First-principles data

dimolybdenum nitride (I4₁/amd), uniaxial strain ε = +1% along [001] by DFT (LDA) => lattice constant a 4.178 Å, lattice constant c 7.987 Å, density 9.807 g/cm³, mean distance to the nearest neighbour 2.072 Å, shortest distance from N to its first shell of neighbours 2.072 Å, longest distance from N to its first shell of neighbours 2.091 Å; vs measured: unstrained Mo2N (tetragonal, I41/amd): a = 4.21, c = 8.06 Å; unstrained Mo2N (β, tetragonal, I41/amd): density = 9.3 g/cm³
CoNi₄Si₁₀ (R3̄m), at 6 gigapascals by DFT-PBEsol => lattice constant a 3.750 Å, lattice constant c 45.93 Å, density 5.116 g/cm³, mean distance to the nearest neighbour 2.278 Å, shortest distance from Si to its first shell of neighbours 2.240 Å, longest distance from Si to its first shell of neighbours 2.645 Å
BaO₆PbZr₂ (Amm2) by DFT-PBEsol => lattice constant a 8.317 Å, lattice constant b 5.881 Å, lattice constant c 5.952 Å, density 7.106 g/cm³, mean distance to the nearest neighbour 2.161 Å
NbRu₂Si₂Zr (Pm) by DFT-r2SCAN => lattice constant a 6.550 Å, lattice constant b 3.756 Å, lattice constant c 11.18 Å, density 8.012 g/cm³, mean distance to the nearest neighbour 2.539 Å, β of the conventional cell 90.40 °
GeNi₃Si₃Ti (Pm), +4.5% equibiaxial strain in (001) by DFT-PBE => lattice constant a 5.945 Å, lattice constant b 3.183 Å, lattice constant c 5.900 Å, density 5.676 g/cm³, mean distance to the nearest neighbour 2.382 Å, shortest distance from Ge to its first shell of neighbours 2.368 Å
Cd₂Pb₂SnTe₅ (R3m), -0.75% equibiaxial strain in (0001) by DFT-r2SCAN => lattice constant a 4.435 Å, lattice constant c 55.10 Å, density 7.409 g/cm³, mean distance to the nearest neighbour 3.133 Å, shortest distance from Pb to its first shell of neighbours 3.225 Å, longest distance from Pb to its first shell of neighbours 3.238 Å
Ag6InSi (P4/mmm), +1% biaxial strain in the (001) plane by DFT-r2SCAN => lattice constant a 4.170 Å, lattice constant c 8.106 Å, density 9.308 g/cm³, mean distance to the nearest neighbour 2.872 Å, shortest distance from In to its first shell of neighbours 2.949 Å, longest distance from In to its first shell of neighbours 2.971 Å
ordered Ga₀.₇₅Al₀.₂₅N (Pm), uniaxial strain ε = +1.2% along [010] by DFT-PBEsol => lattice constant a 5.131 Å, lattice constant b 3.202 Å, lattice constant c 5.455 Å, density 5.413 g/cm³, mean distance to the nearest neighbour 1.921 Å, shortest distance from N to its first shell of neighbours 1.896 Å
ilmenite zinc metastannate by DFT-PBEsol => lattice constant a 5.315 Å, lattice constant c 14.04 Å, density 6.731 g/cm³, mean distance to the nearest neighbour 2.033 Å; vs measured: a = 5.284, c = 14.091 Å (powder, X-ray diffraction)
B₂NP (Cmm2), at 2 gigapascals by r²SCAN+D3(BJ) => lattice constant a 2.814 Å, lattice constant b 6.872 Å, lattice constant c 5.005 Å, density 2.285 g/cm³, mean distance to the nearest neighbour 1.553 Å, shortest distance from B to its first shell of neighbours 1.450 Å
BiGeSb₃Te₇ (P3m1) by rev-vdW-DF2 => lattice constant a 4.325 Å, lattice constant c 23.74 Å, density 6.650 g/cm³, mean distance to the nearest neighbour 3.044 Å, shortest distance from Te to its first shell of neighbours 3.004 Å, longest distance from Te to its first shell of neighbours 3.266 Å
W2TiVO8 (Immm), -1.2% biaxial strain in the (001) plane by DFT-PBE (remark: not the ground state) => lattice constant a 5.691 Å, lattice constant b 6.566 Å, lattice constant c 6.887 Å, density 7.671 g/cm³, mean distance to the nearest neighbour 1.955 Å, shortest distance from V to its first shell of neighbours 1.930 Å
tetragonal lead titanate, -3% equibiaxial strain in (001) by DFT-PBEsol => lattice constant a 3.759 Å, lattice constant c 4.633 Å, density 7.688 g/cm³, mean distance to the nearest neighbour 1.975 Å, shortest distance from Pb to its first shell of neighbours 2.469 Å, longest distance from Pb to its first shell of neighbours 2.765 Å; vs measured: unstrained PbTiO3 (P4mm): density = 7.9 g/cm³ (single crystal); unstrained PbTiO3 (tetragonal perovskite type, P4mm): a = 3.896, c = 4.136 Å
VTiCN (P4/mmm), -1% uniaxial strain along [001] by DFT-PBEsol => lattice constant a 2.970 Å, lattice constant c 4.101 Å, density 5.729 g/cm³, mean distance to the nearest neighbour 2.050 Å, shortest distance from C to its first shell of neighbours 2.050 Å, longest distance from C to its first shell of neighbours 2.100 Å
tetrataenite (FeNi), +2.4% equibiaxial strain in (001) by DFT-PBEsol => lattice constant a 2.535 Å, lattice constant c 3.457 Å, density 8.560 g/cm³, mean distance to the nearest neighbour 2.490 Å, shortest distance from Ni to its first shell of neighbours 2.490 Å, longest distance from Ni to its first shell of neighbours 2.535 Å; vs measured: unstrained FeNi (tetrataenite, P4/mmm): density = 8.28 g/cm³; unstrained FeNi (tetrataenite, tetraauricupride type, P4/mmm): a = 2.533, c = 3.582 Å (primitive tetragonal cell, Z=1)
HfGeTe4 (Cmc21), +1.5% biaxial strain in the (010) plane by PBE+D3(BJ) => lattice constant a 4.020 Å, lattice constant b 15.39 Å, lattice constant c 11.04 Å, density 7.403 g/cm³, mean distance to the nearest neighbour 2.746 Å, shortest distance from Hf to its first shell of neighbours 2.813 Å; vs measured: HfGeTe4 (Cmc21): a = 3.979, b = 15.953, c = 10.973 Å (290 K, diffraction, on the paper's own axes); unstrained HfGeTe4 (orthorhombic, Cmc21): density = 7.35 g/cm³ (113 K, X-ray density)